{"compound": "MoGeSi", "space_group": "Cmcm", "system": "-2% biaxial strain in the (010) plane", "method": "LDA", "calculated bandgap [eV]": 0.0}
{"compound": "WMoRu6", "space_group": "P-6m2", "system": "+2% biaxial strain in the (0001) plane", "method": "r²SCAN+rVV10", "calculated bandgap [eV]": 0.0}
{"compound": "β-quartz silicon(IV) oxide", "system": "+1% [0001] uniaxial strain", "measured": "unstrained SiO2 (phase not stated): band gap 9.0 eV (300 K)", "method": "PBE0@PBE", "calculated bandgap [eV]": 8.1}
{"compound": "Cd₃Hg₃Be₅ZnS₁₂", "space_group": "P31m, trigonal", "system": "biaxial ε_∥ = -4.5%, (0001) plane", "method": "HSE06@PBE", "calculated bandgap [eV]": 1.3}
{"compound": "Mo₄SSe₇", "space_group": "Pm, monoclinic", "system": "biaxial ε_∥ = -0.75%, (001) plane", "method": "HSE06@PBE", "calculated bandgap [eV]": 1.3}
{"compound": "GeSn₂N₄", "space_group": "P2₁/m, monoclinic", "system": "+3% (001) biaxial strain, out-of-plane dimension fixed", "method": "PBEsol", "calculated bandgap [eV]": 0.0}
{"compound": "Ga₂NP", "space_group": "P3m1, trigonal", "system": "biaxial ε_∥ = -1.5%, (0001) plane", "method": "PBE", "calculated bandgap [eV]": 0.0}
{"compound": "NbZrN₂", "space_group": "P4/mmm, tetragonal", "method": "r²SCAN", "calculated bandgap [eV]": 0.0}
{"compound": "KYS₂", "space_group": "R3̄m, rhombohedral", "system": "biaxial ε_∥ = -1.5%, (0001) plane", "measured": "KYS2 (R-3m): band gap 4.01 eV (doped, band edge in photoluminescence excitation)", "method": "PBE", "calculated bandgap [eV]": 2.3}
{"compound": "CdMgSSe", "space_group": "P3m1, trigonal", "system": "+1% [11̄00] uniaxial strain", "method": "HSE06", "calculated bandgap [eV]": 2.1}
{"compound": "In3AlO6", "space_group": "R3", "method": "HSE06@PBE", "calculated bandgap [eV]": 3.3}
{"compound": "NbRu", "space_group": "P-6m2", "system": "on the lattice of NbCu", "method": "r²SCAN", "calculated bandgap [eV]": 0.0}
{"compound": "MgZnTe₂", "space_group": "R3m, rhombohedral", "method": "AM05", "calculated bandgap [eV]": 1.4}
{"compound": "Al₂TeSe", "space_group": "R3m, rhombohedral", "method": "HSE06@PBE", "calculated bandgap [eV]": 1.5}
{"compound": "PbGe₂SiTe₅", "space_group": "Cm, monoclinic", "method": "PBE0@PBE", "remark": "doubtful: the step to a band edge, which was taken from another method's bands, may not hold here", "calculated bandgap [eV]": 0.8}
{"compound": "WGeSi", "space_group": "Cm, monoclinic", "system": "+2% (001) biaxial strain, out-of-plane dimension fixed", "method": "PBE", "calculated bandgap [eV]": 0.0}
{"compound": "Ga₃AlN₄", "space_group": "P3m1, trigonal", "system": "+3% (0001) biaxial strain, out-of-plane dimension fixed", "measured": "Al0.25Ga0.75N (alloy): optical gap 4.2 eV (film, nanostructure, 10 K, approximate absorption edge, waveguide layer in GaN quantum dot heterostructure, photoluminescence excitation)", "method": "HSE06@PBE", "calculated bandgap [eV]": 3.2}
{"compound": "Nb2O5", "space_group": "Pmm2", "measured": "Nb2O5 (amorphous): band gap 3.4 eV", "method": "AM05", "calculated bandgap [eV]": 1.4}
{"compound": "lithium osmate (LiOsO₃)", "space_group": "R3̄c, rhombohedral", "system": "biaxial ε_∥ = +1.5%, (0001) plane", "method": "LAK", "calculated bandgap [eV]": 0.0}
{"compound": "CoAg", "space_group": "P6̄m2, hexagonal", "system": "biaxial ε_∥ = -3%, (112̄0) plane", "method": "LDA", "calculated bandgap [eV]": 0.0}
{"compound": "GeCrTe3", "system": "sheet, +1.2% biaxial strain in its plane", "method": "PBE", "calculated bandgap [eV]": 0.5}
{"compound": "zirconium oxide (ZrO₂)", "space_group": "P4₂/nmc, tetragonal", "system": "biaxial ε_∥ = -2.4%, (001) plane", "measured": "unstrained ZrO2 (tetragonal, P42/nmc): band gap 5.8 eV", "method": "GW (G0W0 from PBE)", "calculated bandgap [eV]": 5.8}
{"compound": "W₃MoSi₈", "space_group": "C2/m, monoclinic", "method": "LDA", "calculated bandgap [eV]": 0.0}
{"compound": "cadmium(II) carbonate (CdCO₃)", "space_group": "R3̄c, rhombohedral", "system": "fixed MnCO₃ cell", "method": "HSEsol", "calculated bandgap [eV]": 5.2}
{"compound": "ZrTiO4", "space_group": "Pmn21", "measured": "ZrTiO4 (alloy, Pbcn): band gap 3.65 eV (diffuse reflectance at room temperature)", "method": "HSE06+D3(BJ)", "calculated bandgap [eV]": 5.0}
{"compound": "Pd₅AuSn₂", "space_group": "Amm2, orthorhombic", "system": "P = 12 GPa", "method": "r²SCAN+SOC", "calculated bandgap [eV]": 0.0}
{"compound": "ilmenite sodium metabismuthate", "space_group": "R3̄, rhombohedral", "measured": "band gap 2.53 eV", "method": "HSE06@PBE", "calculated bandgap [eV]": 2.6}
{"compound": "CdZnSSe", "space_group": "P3m1, trigonal", "measured": "Cd0.5Zn0.5S0.5Se0.5 (wurtzite, P63mc): band gap 2.45 eV (film, 300 K, optical transmission)", "method": "HSE06", "calculated bandgap [eV]": 1.7}
{"compound": "MnFe₃", "space_group": "P4/mmm, tetragonal", "system": "biaxial ε_∥ = +1%, (110) plane", "method": "RPBE", "calculated bandgap [eV]": 0.0}
{"compound": "K₂Sn₂AsSb", "space_group": "P3m1, trigonal", "system": "+2% [11̄00] uniaxial strain", "method": "HSE06", "remark": "doubtful: the step to a band edge, which was taken from another method's bands, may not hold here", "calculated bandgap [eV]": 0.3}
{"compound": "BaPbHf₂O₆", "space_group": "P4/mmm, tetragonal", "system": "biaxial ε_∥ = +1.6%, (001) plane", "method": "PBE", "calculated bandgap [eV]": 3.4}
{"compound": "Hg₃Zn₂SeTe₄", "space_group": "R3m, rhombohedral", "system": "biaxial ε_∥ = -1%, (0001) plane", "method": "revPBE", "calculated bandgap [eV]": 0.0}